L12 MgAg3 (Pm-3m) / DFT-PBE (remark: without LO-TO splitting) / highest-frequency Γ mode without LO–TO splitting: 207 cm⁻¹
CuO (P42/mmc, tetragonal) / DFT-PBEsol (remark: without LO-TO splitting) / highest-frequency Γ mode without LO–TO splitting: 543 cm⁻¹; vs experimental value: CuO (monoclinic tenorite, C2/c): highest zone-centre phonon 633.5 cm⁻¹ (powder, in situ Raman)
D022 TiAl3 (I4/mmm) / EAM (force field) (remark: doubtful: it relaxed to a cell whose proportions differ from the given one's by over 8%; without LO-TO splitting) / highest-frequency Γ mode without LO–TO splitting: 286 cm⁻¹
ordered Hf0.25Zr0.25Ti0.5Si (Pmmm, orthorhombic) / PET-OMat-S (machine-learned potential) (remark: without LO-TO splitting) / highest-frequency Γ mode without LO–TO splitting: 361 cm⁻¹
Cu2ZnSnSe4 (I-42m, tetragonal), at 8 GPa / DFT-PBEsol (remark: without LO-TO splitting) / highest-frequency Γ mode without LO–TO splitting: 266 cm⁻¹; vs experimental value: Cu2ZnSnSe4 (I-4) at ambient pressure: highest zone-centre phonon 236 cm⁻¹ (powder, Raman)
PbGeO2 (P4/nmm) / rev-vdW-DF2 (remark: without LO-TO splitting) / highest-frequency Γ mode without LO–TO splitting: 502 cm⁻¹
SnOS (P213) / DFT-PBEsol (remark: without LO-TO splitting) / highest-frequency Γ mode without LO–TO splitting: 518 cm⁻¹
AuSn2 (Fm-3m, cubic) / PBE+D3 (remark: without LO-TO splitting) / highest-frequency Γ mode without LO–TO splitting: 103 cm⁻¹
rutile ZnF2 (P42/mnm, tetragonal) / DFT-PBEsol (remark: without LO-TO splitting) / highest-frequency Γ mode without LO–TO splitting: 507 cm⁻¹; vs experimental value: highest zone-centre phonon 522 cm⁻¹ (rutile, B2g Raman)
ZrNbN2 (P-6m2, hexagonal), -3% biaxial strain in the (0001) plane / SevenNet-l3i5 (machine-learned potential) (remark: without LO-TO splitting) / highest-frequency Γ mode without LO–TO splitting: 777 cm⁻¹
Sn3N2P2 (P21/m) / PET-OMat-S (machine-learned potential) (remark: without LO-TO splitting) / highest-frequency Γ mode without LO–TO splitting: 719 cm⁻¹
RbCuMnN2 (P-4m2, tetragonal) / MACE-MPA-0 (machine-learned potential) (remark: without LO-TO splitting) / highest-frequency Γ mode without LO–TO splitting: 471 cm⁻¹
MnMoS3 (P21/m, monoclinic) / MACE-MPA-0 (machine-learned potential) (remark: not the ground state; without LO-TO splitting) / highest-frequency Γ mode without LO–TO splitting: 420 cm⁻¹
MoSeTe (P63mc, hexagonal) / PBE+D3(BJ) (remark: without LO-TO splitting) / highest-frequency Γ mode without LO–TO splitting: 321 cm⁻¹
BaAlSiH (P3m1), +3% biaxial strain in the (10-10) plane, other dimensions held / PET-OMAD-S+D3(BJ) (machine-learned potential) (remark: without LO-TO splitting) / highest-frequency Γ mode without LO–TO splitting: 1217 cm⁻¹
MoAg (Pm-3m) / DFT-PBE (remark: without LO-TO splitting) / highest-frequency Γ mode without LO–TO splitting: 169 cm⁻¹